First-principles data

PBEsol predicts that V5B2Si T2 phase (-1.2% uniaxial strain along [100]) has a DOS within ~0.4 eV of EF of 0.472 states/eV per atom, a strain energy of 2.349 meV atom⁻¹ and a longitudinal stress in uniaxial tension (+) or compression (−) of -5.633 GPa.
rigid-ion Morse (force field) gives cubic BaSrZrSnO6 in F-43m, #216 (+2% biaxial strain in the (001) plane, other dimensions held) a strain energy of 13.32 meV atom⁻¹ and a half-trace of the in-plane stress tensor (compression negative) of 7.103 GPa.
PBEsol gives monoclinic ordered W0.75Mo0.25Ge0.25Si1.75 in Cm, #8 (+2.4% biaxial strain in the (001) plane) a V/N of 14.1 Å^3/atom.
PBE gives zinc-blende AlN (on the lattice of GaN) a hole effective mass mh* harmonically averaged over directions of 0.596 mₑ.
rSCAN gives a two-dimensional crystal of SnCdS2 an electron band mass of 0.37 mₑ.
PBE+D3 gives hexagonal LiAlPI in P63mc, #186 (+2% biaxial strain in the (0001) plane) (remark: doubtful) a DOS within ~0.2 eV of EF of 0.172 states/eV per atom.
PBEsol predicts that monoclinic ordered Ta1.5Nb0.5O5 in Cm, #8 (+1.5% biaxial strain in the (100) plane, other dimensions held) (remark: doubtful) has a hole effective mass mh* harmonically averaged over directions of 2.202 mₑ.
PBE predicts that PrVGe3 in P63/mmc has an E_f of -0.50 eV atom⁻¹.
PBE gives rhombohedral ordered K0.5Li0.5BiO3 in R3m, #160 (on the lattice of KLiNb2O6) a DOS within ~0.2 eV of EF of 1.059 states/eV per atom.
MACE-MPA-0 (machine-learned potential) gives monoclinic ordered Ga0.125Al0.875N in Cm, #8 a V/N of 10.8 Å^3/atom.
revTPSS predicts that tetragonal SrPbTi2O6 in P4/mmm, #123 has a V/N of 12.2 Å^3/atom.
PBEsol predicts that PbSnSeTe in R3m (remark: without LO-TO splitting) has a maximum zone-center phonon frequency (no LO-TO splitting) of 122 cm⁻¹.
LDA predicts that trigonal RhCo2Ni in P3m1, #156 has a magnetic moment of 1.16 Bohr magnetons per atom.
PBE gives monoclinic CuGaSiO4 in Cc, #9 (+3% biaxial strain in the (001) plane) an electron band mass of 1.47 mₑ.
PBEsol predicts that Sr3ZnIrO6 in R-3c has a largest single-site spin moment (m_max) of 0.554 Bohr magnetons. As measured, Sr3ZnIrO6 (R-3c) has an ordered moment of 0.87 μB (for Ir, at 1.5 K, by neutron diffraction, on a powder).
PBE predicts that tetragonal Pt5InP in P4/mmm, #123 has a DOS within ~0.2 eV of EF of 0.194 states/eV per atom.
r2SCAN predicts that hexagonal RuCoSn2 in P6/mmm, #191 has a magnetic moment of 0.51 Bohr magnetons per atom.
LDA (VWN) predicts that trigonal GeBi3SbTe7 in P3m1, #156 (+3% biaxial strain in the (0001) plane, other dimensions held) has a computed bandgap energy of 0.26 eV.
r2SCAN gives Ge7C in P3m1 (-0.8% biaxial strain in the (0001) plane) a strain energy of 1.782 meV atom⁻¹ and a half-trace of the in-plane stress tensor (compression negative) of -1.651 GPa.
PBEsol gives Pb2BiNbO6 in P4/mmm a DOS within ~0.2 eV of EF of 0.217 states/eV per atom.
PBE gives hexagonal Er5NiPb3 in P63/mcm, #193 a lattice parameter a of 9.105 Å and a length of lattice vector c of 6.615 Å.
MACE-MPA-0 (machine-learned potential) predicts that tetragonal FeCoPt2 in P4/mmm, #123 has a V/N of 13.8 Å^3/atom.
PBE+D3(BJ) predicts that cubic AlP (remark: without LO-TO splitting) has a maximum zone-center phonon frequency (no LO-TO splitting) of 443 cm⁻¹. When it is measured, the zone-centre TO phonon is 54.5 meV (zincblende).
PBEsol predicts that orthorhombic HfMnSi2 in Pmn21, #31 has an E_f of -0.59 eV atom⁻¹.